First-principles data

Calculations on Ba2PdSn (Pmmn) with r2SCAN yield an atomic volume of 35.9 Å³ per atom.
With r2SCAN, we obtain for YBiO4 (I41/amd) an atomic volume of 15.6 Å³ per atom.
Measurements on BaFeO4 (Pnma) find a volume of 15.08 Å³/atom (diffraction). Calculations on BaFeO4 (Pnma) with r2SCAN+U yield an atomic volume of 15.2 Å³ per atom.
With r2SCAN+rVV10, we obtain for Mg3HgSe3S (R3m) an atomic volume of 25.8 Å³ per atom.
With r2SCAN+U, we obtain for Ca16YCu31O64 (P1) an atomic volume of 11.0 Å³ per atom.
With r2SCANh, we obtain for Zn15Sn(CN2)16 (C2) an atomic volume of 13.2 Å³ per atom.
With r2SCAN+U, we obtain for Zn2NiO4 (P4122) an atomic volume of 10.0 Å³ per atom.
Calculations on Na20Ag4PbGe7Se28 (P1) with HSEsol yield an atomic volume of 25.5 Å³ per atom.